Computed values

aluminum tungsten oxide Al$_{6}$WO$_{12}$ (R-3, rhombohedral) by HSE → computed smallest direct gap 4.707 eV
LaGaSe2 (P21), at 4 GPa by PET-OMAD-S (machine-learned potential) (remark: without LO-TO splitting) → top optical phonon 215 cm⁻¹
In5AlSb6 (P3m1) by r2SCAN+SOC → energy of formation -0.2 eV per atom
hafnium molybdenum nitride Hf$_{2}$MoN$_{3}$ (Immm, orthorhombic) by HSE03+SOC → computed band gap 0.0 eV
SnGeSi4 (P3m1) by PET-OMAD-S (machine-learned potential) (remark: without LO-TO splitting) → top optical phonon 479 cm⁻¹
intermetallic HfTaPt$_{4}$ (Pmmm, orthorhombic) by GGA-PBEsol → density of states within about 0.2 eV of the Fermi level 0.310 states/eV per atom, shear modulus (Hill average) 80.68 GPa, Young's modulus (Hill average) 218.2 GPa, Poisson's ratio (Hill average) 0.352, longitudinal speed of sound in a polycrystal 4.281 km/s, transverse speed of sound in a polycrystal 2.046 km/s
intermetallic Sr$_{2}$Pd$_{3}$ (Immm, orthorhombic) by r²SCAN → energy of formation -0.6 eV per atom
t-ZrO$_{2}$, shear strain of +4.5% between the [100] and [001] directions by r²SCAN (remark: without LO-TO splitting) → top optical phonon 650 cm⁻¹ [experiment: unstrained ZrO2 (tetragonal, P42/nmc): highest zone-centre phonon = 648 cm⁻¹ (powder, Raman spectroscopy)]